First-principles data

Sr2OI2 (Ibam)
functional: GLLB-SC
computed energy band gap: 6.1 eV

Ge2SiC (P3m1), pressure: 1.5 GPa
functional: revPBE
computed energy band gap: 0.0 eV

tantalum nickel silicide Ta3NiSi4 (Pm), biaxial ε_∥ = -1.5%, (001) plane
functional: PBEsol
computed energy band gap: 0.0 eV

vanadium tin telluride VSnTe4 (P3m1), FM
functional: HSE06
computed energy band gap: 0.0 eV

Sn2Ge2SeTe3 (Cm), uniaxial strain ε = -1.5% along [001]
functional: HSE06@PBE
computed energy band gap: 0.5 eV

Mg2CdZnO4 (P4/mmm)
functional: LDA
computed energy band gap: 0.3 eV

Li2Cr3TeO8 (R-3m), biaxial ε_∥ = +0.75%, (10-10) plane
functional: PBEsol
computed energy band gap: 0.0 eV

GaSb2PAs2 (I-4m2), at the lattice parameters of GaAl2PAs2
functional: PBE
computed energy band gap: 0.0 eV

Se (P3121)
functional: PBE+SOC
remark: doubtful: it relaxed to a cell whose proportions differ from the given one's by over 8%
computed energy band gap: 1.0 eV
experiment: band gap 1.8 eV (298 K)

NbMoCo6 (P-6m2), at 2.5 GPa
functional: PBEsol
computed energy band gap: 0.0 eV

strontium titanium lead oxide Sr2TiPbO6 (P4/mmm)
functional: HSE06
computed energy band gap: 1.6 eV

SbBN2 (Pmmn)
functional: MS2
computed energy band gap: 0.0 eV

barium scandium tantalum oxide Ba2ScTaO6 (Pmm2), biaxial ε_∥ = -2%, (010) plane
functional: B3LYP
computed energy band gap: 2.7 eV
experiment: unstrained Ba2ScTaO6 (Fm-3m): band gap 4.66 eV (powder, diffuse reflectance)

lead zirconium titanium oxide Pb3ZrTi2O9 (P4/mmm)
functional: PBE0
computed energy band gap: 3.6 eV

LiGaSSe (P3m1), biaxial ε_∥ = +2%, (0001) plane
functional: r2SCAN+rVV10
computed energy band gap: 0.0 eV

Sn2PtS4Se2 (P3m1), pressure: 2 GPa
functional: optB88-vdW
remark: doubtful: so small a gap may close between the k-points
computed energy band gap: 0.0 eV